How well do first-principles methods describe Sc2H3P3O9 (P63/m)?

Lattice constant c
- calculated, PBE: 7.801 Å
- expt.: 7.697 Å (293 K, diffraction)

Volume
- calculated, r²SCAN+rVV10: 13.14 Å³/atom
- calculated, PBE: 14.5 Å³/atom
- calculated, r²SCAN+D3(BJ)-ATM: 13.28 Å³/atom
- calculated, SevenNet-0 (machine-learned potential): 14.51 Å³/atom
- calculated, MACE-MPA-0 (machine-learned potential): 14.17 Å³/atom
- calculated, r²SCAN: 13.78 Å³/atom
- calculated, CHGNet 0.3.0+D3(BJ) (machine-learned potential): 13.18 Å³/atom
- expt.: 13.52 Å³/atom (293 K, diffraction)

Lattice constant a
- calculated, PBE: 8.543 Å
- expt.: 8.306 Å (293 K, diffraction)